First-principles data

HfTiO4 (P2/c) by hybrid DFT (HSE06) -> theoretical smallest direct gap 4.752 eV
Mo4S6SeTe (Pm), 2 GPa by HSE06@PBE -> theoretical smallest direct gap 1.608 eV
Ru4GeSi3 (R3), -1.5% equibiaxial strain in (0001) by DFT (r2SCAN) -> theoretical smallest direct gap 0.301 eV
theta-Al2O3 (C2/m), +4.5% biaxial strain in the (001) plane by HSE06@PBE -> theoretical smallest direct gap 5.610 eV; vs lab value: unstrained Al2O3 (α, R-3c): band gap 8.7 eV (single crystal)
Hf2Pt2S7Se (Cm) by PBE0 -> theoretical smallest direct gap 2.515 eV
ScGaAl2N4 (Cm), 7.5 GPa by DFT (PBE) -> theoretical smallest direct gap 3.432 eV
InGaN2 (P-4m2) by HSE06@PBE -> theoretical smallest direct gap 1.145 eV; vs lab value: In0.5Ga0.5N (alloy, wurtzite, P63mc): band gap 1.75 eV (film, 295 K, optical absorption)
Na2BaMgPNO8 (P3), uniaxially strained by +3.6% along [11-20] by GLLB-SC -> theoretical smallest direct gap 7.695 eV
WMoO6 (P21), uniaxially strained by +1.5% along [010] by PBE0@PBE -> theoretical smallest direct gap 3.634 eV
GeCSi2O8 (P3), 10 GPa by DFT (PBE) -> theoretical smallest direct gap 4.557 eV
Mo2Se3Te (P3m1), -1.5% equibiaxial strain in (0001) by DFT (LDA) -> theoretical smallest direct gap 1.168 eV; vs lab value: Mo2Se3Te (alloy, P63/mmc): optical gap 1.42 eV (1 layer, photoluminescence peak)
YCl3 (P63/m) by GW (G0W0 from PBE) -> theoretical smallest direct gap 6.119 eV
SnPbSeTe, sheet by HSE06@PBE -> theoretical smallest direct gap 0.872 eV
KRbSn2O3 (R-3m) by PBE+D3(BJ) -> theoretical smallest direct gap 1.163 eV
InP (P63mc), in the unit cell of InAs by hybrid DFT (HSE06) -> theoretical smallest direct gap 0.558 eV; vs lab value: InP (P63mc): band gap 1.42 eV (nanostructure, 300 K, photoluminescence)
rhombohedral KNbO3, uniaxially strained by -2% along [11-20] by HSE06@PBE -> theoretical smallest direct gap 4.529 eV